DFT results

| formula | symmetry | case | functional | remark | calculated energy gap [eV] | experiment |
|---|---|---|---|---|---|---|
| CsBa3PbBi | Pmc21 | - | r2SCAN+rVV10 | - | 0.3 | - |
| Rb₂FeCrS₄ | Fddd | - | DFT-r2SCAN | - | 0.8 | - |
| CaMgSiO₄ olivine | - | - | DD-r2SCANH | - | 8.7 | - |
| NbBr₄ | C2/m | - | r2SCAN+rVV10 | - | 1.1 | - |
| Os₃As₂P₄ | Pnnm | - | DFT-r2SCAN | - | 0.8 | - |
| SrLa₂Ga₂O₇ | I4/mmm | - | r2SCANh | - | 4.4 | - |
| WMoO₆ | P2₁ | - | r2SCAN+U | - | 2.1 | - |
| TbPt2Zn | Fm-3m | - | DFT-PBE | 4f levels left out | 0.0 | - |
| Sr₂IrH₅ | P4/nmm | - | DFT-r2SCAN | - | 0.8 | - |
| RbLuSe₂ | R-3m | - | GW (G₀W₀@r2SCAN) | - | 3.6 | - |
| BrClO4 | P21 | - | HSE06+D3 | - | 3.9 | - |
| half-Heusler TaFeSb | - | - | DFT-HSE06 | - | 1.6 | band gap = 0.53 eV (room-temperature FTIR reflectance) |
| Li2BaMg2Te4 | C2/m | - | HSEsol | - | 2.7 | - |
| Hf₃IrPt₂Sn₃ | Imm2 | ISPIN = 1 | DFT-PBE | - | 0.0 | - |
| ZnMnO3 | Pnma | - | DFT-PBE | - | 0.7 | - |
| rhombohedral BiFeO3 | R3c | - | DFT-HSE06 | - | 3.5 | - |